{"formula": "C26H18Se2", "sg": "P-1", "case": "at 4 GPa", "xc": "r2SCAN+D3(BJ)", "remark": "doubtful", "effective mass of electrons [m_0]": 4.67}
{"formula": "trinickel silicide (Ni3Si)", "sg": "Pm-3m", "case": "[110]–[001] shear strain: +2.4%", "xc": "LDA", "average DOS within approximately ±0.2 eV of the Fermi level [states/eV per atom]": 0.521, "mean Fermi velocity ⟨vF⟩ [10⁵ m/s]": 1.549, "strain energy Es [meV/atom]": 2.800, "shear stress component [GPa]": 3.700}
{"formula": "BiCrCl6", "sg": "C2", "case": "lattice parameters set to BiCrBr6 values", "xc": "LDA", "magnetic moment [μB/atom]": 0.4}
{"formula": "SrPd3B", "sg": "Imma", "case": "lattice parameters set to SrNi3B values", "xc": "PBEsol", "average DOS within approximately ±0.2 eV of the Fermi level [states/eV per atom]": 0.278}
{"formula": "InB4N5", "sg": "Imm2", "xc": "PBEsol", "remark": "without LO-TO splitting", "highest Γ-point phonon frequency [cm^-1]": 1114}
{"formula": "Pb5ZnSe6", "sg": "C2/m", "xc": "HSE06", "mean distance d_avg of the 6 nearest atoms from the Zn site [Å]": 2.785}
{"formula": "Zr6W", "sg": "R-3", "xc": "GAM", "average DOS within approximately ±0.2 eV of the Fermi level [states/eV per atom]": 1.334}
{"formula": "CsAcSe2", "sg": "P63/mmc", "xc": "HSEsol", "calculated Eg^dir [eV]": 3.330}
{"formula": "Rb3TaSeTe3", "sg": "Cm", "case": "Cm order with 47% unlike pairs", "xc": "HSE06", "calculated bandgap [eV]": 2.3}
{"formula": "SrPbMo2O8", "sg": "I-4", "case": "on the lattice of CaPbMo2O8", "xc": "r²SCAN", "effective mass of electrons [m_0]": 1.77}
{"formula": "Mg4Nb2O9", "sg": "P63/m", "experiment": "Mg4Nb2O9 (P-3c1): formation enthalpy = -4424 kJ/mol (powder, DSC heat of reaction of MgO with Nb2O5)", "xc": "PBEsol", "formation enthalpy [eV per atom]": -2.8}
{"formula": "CFN", "sg": "Pmmn", "xc": "rVV10", "effective mass of electrons [m_0]": 0.73}
{"formula": "Ca2ScAuS6", "sg": "Fm-3m", "xc": "r²SCAN", "atomic volume [Å3/atom]": 23}
{"formula": "Al6P3AsSb2", "sg": "P3m1", "xc": "HSE06", "atomic volume [Å3/atom]": 24}
{"formula": "GdAgOSe", "sg": "P4/nmm", "xc": "PBEsol", "softest optical mode frequency at q = 0 (negative if unstable) [cm^-1]": 35.30}
{"formula": "ZrP2O6F2", "sg": "P-3m1", "xc": "r2SCAN+D3(BJ)", "formation enthalpy [eV per atom]": -3.0}
{"formula": "ZrIr2Si", "sg": "Cmcm", "case": "ε_biax = -2.25% in the (010) plane", "xc": "r²SCAN", "atomic volume [Å3/atom]": 15}
{"formula": "Sn4TeS7", "sg": "P3m1", "xc": "HISS", "calculated Eg^dir [eV]": 1.771, "hole conductivity effective mass (directional harmonic mean) [m_0]": 0.506}
{"formula": "lead metaantimonate (PbSb2O6)", "sg": "P-31m", "experiment": "a = 5.295, c = 5.372 Å (single crystal, single-crystal X-ray diffraction)", "xc": "HSE06", "ρ_calc [g/cc]": 6.825, "mean nearest-neighbor separation [Å]": 2.059, "unit-cell parameter a [Å]": 5.310, "cell parameter along the c axis [Å]": 5.448, "mean distance d_avg of the 6 nearest atoms from the Sb site [Å]": 1.993}
{"formula": "B8 aluminum arsenide", "case": "uniaxially strained by -1% along [0001]", "experiment": "unstrained AlAs (zinc blende, F-43m): band gap = 2.1 eV (photoresponse of surface barrier contact)", "xc": "HSE06", "calculated bandgap [eV]": 0.0}
{"formula": "Pb3Ti2O5F4", "sg": "I4/mmm", "case": "external pressure of 8 GPa", "xc": "PBEsol", "remark": "doubtful: two programs disagree under PBEsol", "hole conductivity effective mass (directional harmonic mean) [m_0]": 1.450}
{"formula": "NbW", "sg": "Cmmm", "xc": "r²SCAN", "remark": "doubtful", "relative energy vs. Fd-3m ordering [meV/atom]": 15.50}
{"formula": "C10H10Cl2CdN6O2", "sg": "P-1", "xc": "HSE06+D3(BJ)", "remark": "doubtful", "effective mass of electrons [m_0]": 4.57}
{"formula": "MnP-type molybdenum monoarsenide", "sg": "Pnma", "xc": "PBEsol", "atomic volume [Å3/atom]": 16}
{"formula": "Li2MnCl4", "sg": "I-4", "xc": "r²SCAN", "formation enthalpy [eV per atom]": -1.8}
{"formula": "Lu6O3N2", "sg": "C2/m", "case": "+1.5% equibiaxial strain in (100), other strain components zero", "xc": "HSE06", "average DOS within approximately ±0.4 eV of the Fermi level [states/eV per atom]": 0.295}
{"formula": "MgIr2CoC", "sg": "P4/mmm", "xc": "SevenNet-l3i5 (machine-learned potential)", "K0 [GPa]": 220}
{"formula": "Mn2Ga5", "sg": "P4/mbm", "experiment": "saturation moment per atom = 0.3871 μB (magnetisation measurement)", "xc": "LDA", "magnetic moment [μB/atom]": 0.5}
{"formula": "Ga5Al3Se7S", "sg": "P3m1", "case": "[11-20]–[0001] shear strain: +1.5%", "xc": "optB88-vdW", "calculated bandgap [eV]": 0.9}
{"formula": "Nb7Ni6", "sg": "R-3m", "case": "uniaxially strained by -1% along [1-100]", "xc": "PBEsol", "atomic volume [Å3/atom]": 14}
{"formula": "ordered In0.8Ga0.2As", "sg": "I-4", "xc": "PET-OMat-S (machine-learned potential)", "arithmetic mean of the Voigt and Reuss shear moduli [GPa]": 27.07, "aggregate Young's modulus Y (VRH) [GPa]": 68.85, "C11 [GPa]": 80.22, "C12 [GPa]": 31.84, "C13 [GPa]": 38.38, "C33 [GPa]": 74.99}
{"formula": "ScCr2AlO6", "sg": "R3", "xc": "PBEsol", "magnetic moment [μB/atom]": 0.6}